First-principles data

- ZrNb3C4 (Pm-3m): PBEsol density 7.623 g/cm³, mean distance to the nearest neighbour 2.249 Å, lattice constant a 4.499 Å, mean distance from Zr to its 6 nearest neighbours 2.249 Å, mean distance from Nb to its 6 nearest neighbours 2.249 Å
- rock-salt BaSe (Fm-3m), +2% biaxial strain in the (001) plane: PBEsol density 4.924 g/cm³, mean distance to the nearest neighbour 3.260 Å, shortest distance from Se to its first shell of neighbours 3.260 Å, longest distance from Se to its first shell of neighbours 3.345 Å, strain normal to the (001) plane -0.577 % [experimental value: unstrained BaSe (B1, Fm-3m): density 5.02 g/cm³]
- zinc-blende aluminum arsenide (F-43m), +4.5% [001] uniaxial strain: PBEsol density 3.636 g/cm³, mean distance to the nearest neighbour 2.474 Å, shortest distance from As to its first shell of neighbours 2.474 Å, longest distance from As to its first shell of neighbours 2.474 Å, mean transverse strain -1.399 % [experimental value: unstrained AlAs (cubic, F-43m): density 3.76 g/cm³ (300 K)]
- L12 TiPd₃, +1.6% [001] uniaxial strain: PBEsol density 10.49 g/cm³, mean distance to the nearest neighbour 2.720 Å, shortest distance from Ti to its first shell of neighbours 2.720 Å, longest distance from Ti to its first shell of neighbours 2.749 Å, mean transverse strain -0.530 %
- L12 YPt₃ (Pm-3m), under biaxial strain of +2% in the (001) plane: PBEsol density 16.41 g/cm³, mean distance to the nearest neighbour 2.871 Å, shortest distance from Pt to its first shell of neighbours 2.871 Å, longest distance from Pt to its first shell of neighbours 2.930 Å, strain normal to the (001) plane -2.143 %
- AlB2-type yttrium diboride: PBEsol density 5.173 g/cm³, mean distance to the nearest neighbour 2.156 Å, lattice constant a 3.273 Å, lattice constant c 3.823 Å, mean distance from the Y site to its 12 nearest neighbours 2.688 Å [experimental value: density 5.05 g/cm³ (AlB2 type, calculated from the unit cell), a = 3.298 Å (AlB2 type)]
- cubic aluminum phosphide, under biaxial strain of -1% in the (001) plane: PBEsol density 2.379 g/cm³, mean distance to the nearest neighbour 2.360 Å, shortest distance from Al to its first shell of neighbours 2.360 Å, longest distance from Al to its first shell of neighbours 2.360 Å, strain normal to the (001) plane 1.018 % [experimental value: unstrained AlP (cubic, F-43m): density 2.4 g/cm³ (300 K)]
- zircon-type ScPO4 (I41/amd): PBEsol density 3.703 g/cm³, mean distance to the nearest neighbour 1.646 Å, lattice constant a 6.585 Å, lattice constant c 5.787 Å, mean distance from the Sc site to its 8 nearest neighbours 2.201 Å [experimental value: density 3.7 g/cm³ (tetragonal), a = 6.578, c = 5.796 Å (tetragonal)]
- GaAlAs2 (R-3m): PBEsol density 5.528 g/cm³, mean distance to the nearest neighbour 2.633 Å, lattice constant a 3.734 Å, lattice constant c 18.40 Å, mean distance from the As site to its 6 nearest neighbours 2.646 Å
- ordered GaP₀.₅As₀.₅ (P-4m2): PBEsol density 4.773 g/cm³, mean distance to the nearest neighbour 2.394 Å, lattice constant a 3.924 Å, lattice constant c 11.09 Å, mean distance from the Ga site to its 4 nearest neighbours 2.402 Å
- delta′-LiAl₃: PBEsol density 2.278 g/cm³, mean distance to the nearest neighbour 2.829 Å, lattice constant a 4.002 Å, mean distance from the Li site to its 12 nearest neighbours 2.829 Å [experimental value: a = 4.01 Å (δ' (L12))]
- ordered In₀.₅Al₀.₅P (P3m1): PBEsol density 3.708 g/cm³, mean distance to the nearest neighbour 2.412 Å, lattice constant a 3.999 Å, lattice constant c 6.587 Å, mean distance from the In site to its 4 nearest neighbours 2.512 Å
- δ-TiCu: PBEsol density 6.757 g/cm³, mean distance to the nearest neighbour 2.685 Å, lattice constant a 2.685 Å, lattice constant c 3.797 Å, mean distance from the Cu site to its 12 nearest neighbours 2.685 Å [experimental value: a = 3.14, c = 2.856 Å (δ, L1_0); TiCu (amorphous): density 6.25 g/cm³]
- rock-salt strontium telluride (Fm-3m): PBEsol density 4.941 g/cm³, mean distance to the nearest neighbour 3.307 Å, lattice constant a 6.614 Å, mean distance from the Sr site to its 6 nearest neighbours 3.307 Å [experimental value: density 4.83 g/cm³ (rock-salt), a = 6.65 Å (rock salt)]
- Nb1 W1 (P4/mmm), superlattice with a 3 + 3 repeat: PBEsol density 13.95 g/cm³, mean distance to the nearest neighbour 2.765 Å, lattice constant a 3.197 Å, lattice constant c 9.670 Å, mean distance from Nb to its 8 nearest neighbours 2.799 Å, mean distance from W to its 8 nearest neighbours 2.754 Å
- C1 N1 Ta1 Ti1 (P4/mmm): PBEsol density 10.38 g/cm³, mean distance to the nearest neighbour 2.164 Å, lattice constant a 3.060 Å, lattice constant c 4.352 Å, mean distance from the Ta site to its 6 nearest neighbours 2.168 Å
- Ca3La (Pm-3m): PBEsol density 2.732 g/cm³, mean distance to the nearest neighbour 3.819 Å, lattice constant a 5.401 Å, mean distance from Ca to its 12 nearest neighbours 3.819 Å, mean distance from La to its 12 nearest neighbours 3.819 Å
- B1 strontium oxide, under biaxial strain of +2.25% in the (001) plane: PBEsol density 4.952 g/cm³, mean distance to the nearest neighbour 2.533 Å, shortest distance from O to its first shell of neighbours 2.533 Å, longest distance from O to its first shell of neighbours 2.619 Å, strain normal to the (001) plane -1.129 % [experimental value: unstrained SrO (rock-salt, Fm-3m): density 5.1 g/cm³]
- Ir1 Nb1 Pt1 Ru1 (P4mm): PBEsol density 16.16 g/cm³, mean distance to the nearest neighbour 2.664 Å, lattice constant a 2.731 Å, lattice constant c 8.008 Å, mean distance from the Ir site to its 12 nearest neighbours 2.727 Å
- Pb2 Si1 (Fm-3m): PBEsol density 8.604 g/cm³, mean distance to the nearest neighbour 3.027 Å, lattice constant a 6.990 Å, mean distance from the Pb site to its 4 nearest neighbours 3.027 Å
- Br3 F1 K4 (Pm-3m): PBEsol density 2.663 g/cm³, mean distance to the nearest neighbour 3.186 Å, lattice constant a 6.373 Å, mean distance from F to its 6 nearest neighbours 3.186 Å, mean distance from Br to its 6 nearest neighbours 3.186 Å
- B2 ScCu: PBEsol density 5.454 g/cm³, mean distance to the nearest neighbour 2.779 Å, lattice constant a 3.209 Å, mean distance from the Cu site to its 8 nearest neighbours 2.779 Å [experimental value: a = 3.257 Å (experimental lattice constant quoted from earlier work)]
- Al1 Cu1 (Pm-3m): PBEsol density 5.811 g/cm³, mean distance to the nearest neighbour 2.561 Å, lattice constant a 2.957 Å, mean distance from the Cu site to its 8 nearest neighbours 2.561 Å [experimental value: Al1 Cu1 (η, C2/m): density 5.31 g/cm³]
- β-MgPd3 (Pm-3m): PBEsol density 9.572 g/cm³, mean distance to the nearest neighbour 2.762 Å, lattice constant a 3.906 Å, mean distance from the Mg site to its 12 nearest neighbours 2.762 Å
- titanium (P6/mmm): PBEsol density 4.826 g/cm³, mean distance to the nearest neighbour 2.671 Å, lattice constant a 4.514 Å, lattice constant c 2.800 Å, shortest distance from Ti to another atom 2.606 Å [experimental value: a = 4.63, c = 2.81 Å (ω); Ti (α (hcp), P63/mmc): density 4.54 g/cm³ (293 K)]
- YPd2In (Fm-3m): PBEsol density 9.234 g/cm³, mean distance to the nearest neighbour 2.898 Å, lattice constant a 6.692 Å, mean distance from the Pd site to its 8 nearest neighbours 2.898 Å
- Ti2CuAg (P4/mmm): PBEsol density 7.387 g/cm³, mean distance to the nearest neighbour 2.680 Å, lattice constant a 2.754 Å, lattice constant c 7.917 Å, mean distance from the Ag site to its 12 nearest neighbours 2.854 Å
- palladium(II) selenide (P4₂/mmc): PBEsol density 7.161 g/cm³, mean distance to the nearest neighbour 2.431 Å, lattice constant a 3.673 Å, lattice constant c 6.373 Å, mean distance from the Se site to its 4 nearest neighbours 2.431 Å [experimental value: PdSe (P42/m): density 7.8 g/cm³]
- L12 PdCu₃, under biaxial strain of +0.8% in the (001) plane: PBEsol density 10.06 g/cm³, mean distance to the nearest neighbour 2.580 Å, shortest distance from Cu to its first shell of neighbours 2.580 Å, longest distance from Cu to its first shell of neighbours 2.604 Å, strain normal to the (001) plane -1.101 %
- Ga2PBi (I-42d): PBEsol density 6.283 g/cm³, mean distance to the nearest neighbour 2.463 Å, lattice constant a 5.887 Å, lattice constant c 11.57 Å, mean distance from the Bi site to its 4 nearest neighbours 2.711 Å
- TaTi2C3 (P-3m1): PBEsol density 8.426 g/cm³, mean distance to the nearest neighbour 2.168 Å, lattice constant a 3.079 Å, lattice constant c 7.506 Å, mean distance from the Ti site to its 6 nearest neighbours 2.165 Å
- WC-type MoN (P-6m2): PBEsol density 9.223 g/cm³, mean distance to the nearest neighbour 2.166 Å, lattice constant a 2.845 Å, lattice constant c 2.825 Å, mean distance from the N site to its 6 nearest neighbours 2.166 Å [experimental value: a = 2.86, c = 2.804 Å (WC type); MoN (phase not stated): density 9180 kg/m³, or 9.18 g/cm³]